Calculated properties

Q: What does LAK give for Zn4SnSiO8 (F-43m)?
A: The volume per atom is 11 A^3/atom.

Task: estimate the PET-OMAD-S (machine-learned potential) result for GeSi3O8 (C2).
Answer: volume per atom 15 A^3/atom

Q: What does PET-OMat-S (machine-learned potential) give for L11 PtPd?
A: The volume per atom is 15 A^3/atom.

Task: estimate the GGA-PBE result for NbHfO₄ (P4̄m2, no. 115) (under 1.5 GPa pressure).
Answer: volume per atom 11 A^3/atom

Q: What does GFN1-xTB (tight binding) give for NiCo₃Si₈ (Pm3̄m, no. 221) ((110) in-plane biaxial strain of -3%)?
A: The volume per atom is 14 A^3/atom.

Task: estimate the PET-OMAD-S (machine-learned potential) result for ZnHf₄Si (I422, no. 97) (uniaxially strained by +1% along [110]).
Answer: volume per atom 19 A^3/atom

Q: What does GGA-PBE give for Sn₂GePb (Pm, no. 6)?
A: The volume per atom is 35 A^3/atom.

Task: estimate the GGA-PBEsol result for NbV2MoO6 (R3) (remark: doubtful).
Answer: volume per atom 10 A^3/atom

Q: What does GGA-PBEsol give for ScYSi₂O₇ (C2, no. 5)?
A: The volume per atom is 12 A^3/atom.

Experimentally, Mg0.5Hg0.5 (Pm-3m) has a volume of 20.35 Å³/atom (diffraction).
Task: estimate the GGA-PBE result for ordered Mg₀.₅Hg₀.₅ (R3̄m, no. 166).
Answer: volume per atom 23 A^3/atom

Q: What does MACE-MPA-0 (machine-learned potential) give for MnAsS (Pnma, no. 62) (remark: not the ground state)?
A: The volume per atom is 21 A^3/atom.

Q: What does MACE-MPA-0 (machine-learned potential) give for GaAlSc₂P₄ (P3m1, no. 156)?
A: The volume per atom is 24 A^3/atom.

Task: estimate the GGA-PBEsol result for Ti₅C₂N₃ (I4/mmm, no. 139).
Answer: volume per atom 10 A^3/atom

Q: What does rev-vdW-DF2 give for RePtSe₄ (P3m1, no. 156) (under 4.5 GPa pressure)?
A: The volume per atom is 20 A^3/atom.

Task: estimate the LDA result for Pb₄S₂TeSe (Pm, no. 6).
Answer: volume per atom 28 A^3/atom

Q: What does SevenNet-0 (machine-learned potential) give for Sn₃Ni₃Sb (Cm, no. 8)?
A: The volume per atom is 18 A^3/atom.

Experiment gives unstrained WO3 (P21/c) a volume of 13.22 Å³/atom (diffraction).
Task: estimate the r²SCAN result for ReO3-type tungsten trioxide ((001) in-plane biaxial strain of +0.8%).
Answer: volume per atom 14 A^3/atom

Task: estimate the PET-MAD-S 1.6 (machine-learned potential) result for Zn₂HgCdS₄ (P3m1, no. 156) ((0001) in-plane biaxial strain of +2%).
Answer: volume per atom 23 A^3/atom

In experiments on IrO2 (P42/mnm), the volume is 10.68 Å³/atom (diffraction).
Q: What does GGA-PBE give for rutile iridium oxide?
A: The volume per atom is 11 A^3/atom.

Q: What does SCAN give for FeSi-type ruthenium monosilicide?
A: The volume per atom is 13 A^3/atom.

Task: estimate the GGA-PBEsol result for SrHfP2 (R-3m).
Answer: volume per atom 22 A^3/atom

Q: What does PET-OMat-S+D3(BJ) (machine-learned potential) give for SiSSe (P3m1, no. 156)?
A: The volume per atom is 20 A^3/atom.

Q: What does PET-OMat-S (machine-learned potential) give for Co₇Zr₄Ge₆ (Im3̄m, no. 229) ((001) in-plane biaxial strain of +1.6%)?
A: The volume per atom is 15 A^3/atom.

Experiment gives AgCuS (Pmc21) a volume of 17.63 Å³/atom (120 K, diffraction).
Q: What does GGA-PBE give for silver copper sulfide (AgCuS) (Pnma, no. 62)?
A: The volume per atom is 19 A^3/atom.